{"formula": "CeRuBiO", "sg": "P4/nmm", "xc": "rev-vdW-DF2", "density of states within about 0.2 eV of the Fermi energy [states/eV per atom]": 2.103, "degree of spin polarisation around EF [%]": 74.87, "highest spin moment of any atom [μ_B]": 0.753}
{"formula": "Li3MgPt4Zn4", "sg": "Cm", "xc": "PET-OMat-S (machine-learned potential)", "mean atomic volume [Å^3/atom]": 14.4}
{"formula": "TaFeCo4", "sg": "F-43m", "xc": "PET-OMat-S (machine-learned potential)", "mean atomic volume [Å^3/atom]": 12.2}
{"formula": "Sr2MgS3", "sg": "P-3m1", "xc": "DFT-PBEsol", "total (electronic + ionic) dielectric constant": 13.3}
{"formula": "Ti3MoPb2", "sg": "Cmmm", "xc": "SevenNet-l3i5 (machine-learned potential)", "formation energy per atom [eV/atom]": -0.04}
{"formula": "Sb2CrO2S3", "sg": "I4/mmm", "case": "no spin", "xc": "HISS", "density of states within about 0.4 eV of the Fermi energy [states/eV per atom]": 0.228}
{"formula": "Zr2S3Se", "sg": "Fmm2", "case": "at 4 GPa", "xc": "OFR2", "density of states within about 0.2 eV of the Fermi energy [states/eV per atom]": 0.438}
{"formula": "SiO2", "sg": "P2_1/c", "case": "-3% biaxial strain in the (001) plane", "xc": "DFT-PBEsol", "calculated lowest direct bandgap [eV]": 5.774, "experimental value": "unstrained SiO2 (P42/mnm): optical gap = 8.75 eV (single crystal, 290 K, optical absorption threshold)"}
{"formula": "Hf2TaMoS8", "sg": "P3m1", "xc": "rSCAN", "remark": "doubtful: it includes the strain energy of another functional's geometry", "formation energy per atom [eV/atom]": -1.33}
{"formula": "YPt2B2C", "sg": "I4/mmm", "xc": "DFT-HSE06", "calculated bandgap [eV]": 0.00, "experimental value": "band gap = 0 eV (LuNi2B2C type, a metal, no gap)"}
{"formula": "NbWOs6", "sg": "P-3m1", "xc": "PET-OMat-S (machine-learned potential)", "C44 [GPa]": 144.9, "Poisson's ratio (Voigt–Reuss–Hill average)": 0.287, "longitudinal sound speed in the polycrystalline material [km/s]": 5.186, "transverse sound velocity vt of the polycrystalline aggregate [km/s]": 2.833, "θD from elastic constants [K]": 381.1}
{"formula": "NiO", "sg": "R-3m", "case": "-0.75% uniaxial strain along [1-100]", "xc": "DFT-r2SCAN", "highest spin moment of any atom [μ_B]": 1.555, "strain energy per atom [meV/atom]": 0.430, "σ (uniaxial, tension positive) [GPa]": -1.833, "experimental value": "unstrained NiO (rhombohedral, R-3m): ordered moment = 2 μB (for Ni, neutron diffraction)"}
{"formula": "InPSTe2", "sg": "Imm2", "case": "at 2 GPa", "xc": "SCAN", "density of states within about 0.2 eV of the Fermi energy [states/eV per atom]": 0.366}
{"formula": "C10H10Cl2ZnN6O2", "sg": "P-1", "case": "on the lattice of C10H10Cl2HgN6O2", "xc": "M11", "calculated bandgap [eV]": 8.75}
{"formula": "CoNi7Si2Ge2", "sg": "Pm", "case": "-1% biaxial strain in the (010) plane", "xc": "PET-OMat-S (machine-learned potential)", "mean atomic volume [Å^3/atom]": 11.3}
{"formula": "pavonite (AgBi3S5)", "case": "+1.5% biaxial strain in the (100) plane", "xc": "DFT-PBEsol", "mean atomic volume [Å^3/atom]": 24.2, "experimental value": "unstrained AgBi3S5 (C2/m): volume = 24.56 Å³/atom (293 K, diffraction)"}
{"formula": "Ba2AgAuIn", "sg": "Imm2", "xc": "DFT-r2SCAN", "D_calc [g cm⁻³]": 7.405, "⟨dNN⟩ [Å]": 3.151}
{"formula": "KNi2Sb2P2", "sg": "Immm", "case": "+1.5% shear strain between [010] and [001]", "xc": "optB88-vdW", "density of states within about 0.2 eV of the Fermi energy [states/eV per atom]": 0.428}
{"formula": "TiVGe4", "sg": "F222", "case": "+0.8% biaxial strain in the (001) plane", "xc": "DFT-r2SCAN", "unit-cell edge length a [Å]": 4.964, "b [Å]": 8.572, "lattice constant c [Å]": 8.630, "D_calc [g cm⁻³]": 7.042, "⟨dNN⟩ [Å]": 2.589, "smallest first-neighbour distance of titanium [Å]": 2.588}
{"formula": "Mg3Zn4Si2", "sg": "P-62m", "xc": "r2SCAN+SOC", "mean atomic volume [Å^3/atom]": 16.6}
{"formula": "CsAlSe2", "sg": "Immm", "case": "at 8 GPa", "xc": "DFT-r2SCAN", "strong optical absorption onset E_onset at 10 μm⁻¹ [eV]": 4.184, "reflectivity R(λ = 589 nm) [%]": 16.65, "optical constant n at 589 nm": 2.379, "optical constant k at λ = 589 nm": 0.000, "optical constant n at 193 nm": 2.891, "optical constant k at λ = 193 nm": 1.518}
{"formula": "CoNi12Cu3", "sg": "P4/mmm", "xc": "DFT-PBEsol", "formation energy per atom [eV/atom]": 0.02}
{"formula": "Pt", "sg": "R-3m", "xc": "WC", "density of states within about 0.2 eV of the Fermi energy [states/eV per atom]": 1.848, "⟨vF⟩ [10⁵ m/s]": 3.526}
{"formula": "Sb2SSeTe", "sg": "C2/m", "xc": "PET-OMat-S+D3(BJ) (machine-learned potential)", "remark": "without LO-TO splitting", "highest optical phonon frequency at Γ [cm⁻¹]": 213}